{"formula": "tetragonal lithium metaborate", "case": "-1% uniaxial strain along [001]", "xc": "GLLB-SC", "theoretical energy band gap [eV]": 12.1, "expt.": "unstrained LiBO2 (P21/c): optical gap = 7.56 eV (vacuum-UV transmission cutoff)"}
{"formula": "GeS", "case": "sheet, +1.5% uniaxial strain along a shortest lattice vector, other dimensions held", "xc": "revPBE+SOC", "ionization potential [eV]": 5.1}
{"formula": "Ge2As2STe4", "sg": "Cm", "xc": "GGA-PBEsol", "E_form [eV atom⁻¹]": 0.0}
{"formula": "Sc3TaO7", "sg": "C2221", "case": "+1.6% biaxial strain in the (010) plane, other dimensions held", "xc": "GGA-PBE", "theoretical smallest direct gap [eV]": 3.463}
{"formula": "SnPbGe2", "sg": "P-4m2", "case": "-1% biaxial strain in the (110) plane", "xc": "GGA-PBEsol", "theoretical energy band gap [eV]": 0.0}
{"formula": "CdNaO2", "sg": "P4/mmm", "xc": "GGA-PBEsol", "elastic constant C13 [GPa]": 48.23, "elastic constant C33 [GPa]": 218.4, "elastic constant C44 [GPa]": 39.01, "isotropic Poisson ratio (VRH)": 0.316, "polycrystalline longitudinal sound velocity [km s⁻¹]": 5.259, "isotropic aggregate VS [km s⁻¹]": 2.727}
{"formula": "WMoB4", "sg": "P-3m1", "case": "P-3m1 order with 14% unlike pairs", "xc": "DFT-LDA", "average DOS within approximately ±0.4 eV of the Fermi level [states/eV per atom]": 0.289}
{"formula": "1T-ferrous chloride", "sg": "P-3m1", "case": "on the lattice of FeBr2", "xc": "rev-vdW-DF2", "average DOS within approximately ±0.2 eV of the Fermi level [states/eV per atom]": 1.106, "average electron speed at the Fermi level [10⁵ m/s]": 1.056, "spin polarization around the Fermi energy [%]": -100, "maximum atom-resolved spin moment [μ_B]": 3.528, "expt.": "unstrained FeCl2 (hexagonal, R-3m): ordered moment = 4.4 μB (for Fe, neutron diffraction)"}
{"formula": "MoSSe", "case": "two-dimensional structure", "xc": "HSEsol", "theoretical smallest direct gap [eV]": 2.111}
{"formula": "InGaAlP3", "sg": "Cm", "case": "+1% uniaxial strain along [010], other dimensions held", "xc": "GGA-PBEsol", "mh* (harmonic average over directions) [mₑ]": 0.235, "strain energy Es [meV/atom]": 0.904, "σ (uniaxial, tension positive) [GPa]": 1.399}
{"formula": "La3LuO6", "sg": "R-3", "xc": "SevenNet-0 (machine-learned potential)", "atomic volume [Å³ per atom]": 17}
{"formula": "Pb5ZnS4Se2", "sg": "Amm2", "xc": "DFT-LDA", "remark": "doubtful: it includes the strain energy of another functional's geometry", "E_form [eV atom⁻¹]": -0.4}